RuCo2PdSi8 in No. 47; PBE; volume: 14.2 Å³/atom
L12 LaPb3 in No. 221; PBE+D3; volume: 30.0 Å³/atom; vs expt.: volume = 30.16 Å³/atom (diffraction)
GeSi2O6 in No. 21, at 9 gigapascals; PBEsol; volume: 13.6 Å³/atom
CoFe in No. 74, initial structure: Imma; MEAM (force field); volume: 11.6 Å³/atom; vs expt.: CoFe (Pm-3m): volume = 11.66 Å³/atom (diffraction)